Computed values

[r²SCAN] trigonal V2Re2NiBe7 (P-3m1): cell volume per atom = 10 A^3/atom
[r2SCAN+rVV10] monoclinic MoO3 (molybdenum trioxide) (C2): cell volume per atom = 14 A^3/atom; vs experiment: MoO3 (Pnma): volume 12.68 Å³/atom (diffraction)
[r²SCAN] rhombohedral KBO2 (potassium metaborate) (R-3c): cell volume per atom = 14 A^3/atom; vs experiment: volume 14.37 Å³/atom (diffraction)
[r²SCAN] trigonal SrMg2RuH8 (P-3m1): cell volume per atom = 10 A^3/atom
[r²SCAN] Rb3TaO4 (Pnma): cell volume per atom = 22 A^3/atom
[r²SCAN] tetragonal TlPb2Se2Cl (I4/mmm): cell volume per atom = 31 A^3/atom
[GGA-PBEsol] BaCu2As2 (P-3m1): cell volume per atom = 21 A^3/atom
[r²SCAN] cubic BaCaOsH6 (F-43m): cell volume per atom = 13 A^3/atom
[r²SCAN] hexagonal La2CuPaO6 (P6_3/mmc): cell volume per atom = 16 A^3/atom
[r2SCAN+rVV10] tetragonal TeO2 (tellurium dioxide) (I4_1/a): cell volume per atom = 15 A^3/atom; vs experiment: TeO2 (P41212): volume 14.66 Å³/atom (diffraction)
[r2SCAN+rVV10] cubic Cs3TaS4 (I-43m): cell volume per atom = 36 A^3/atom; vs experiment: Cs3TaS4 (Pnma): volume 35.46 Å³/atom (153 K, diffraction)
[r²SCAN] tetragonal RbGa3 (I-4m2): cell volume per atom = 25 A^3/atom
[r²SCAN] orthorhombic strontium stannate (Pnma): cell volume per atom = 13 A^3/atom; vs experiment: volume 13.07 Å³/atom (diffraction)
[GGA-PBEsol] collapsed tetragonal CaFe2As2 (I4/mmm): cell volume per atom = 16 A^3/atom
[r²SCAN] BaCuH3 (Pm-3m): cell volume per atom = 12 A^3/atom
[r²SCAN] rhombohedral K3Ag3Sb2 (R-3m): cell volume per atom = 31 A^3/atom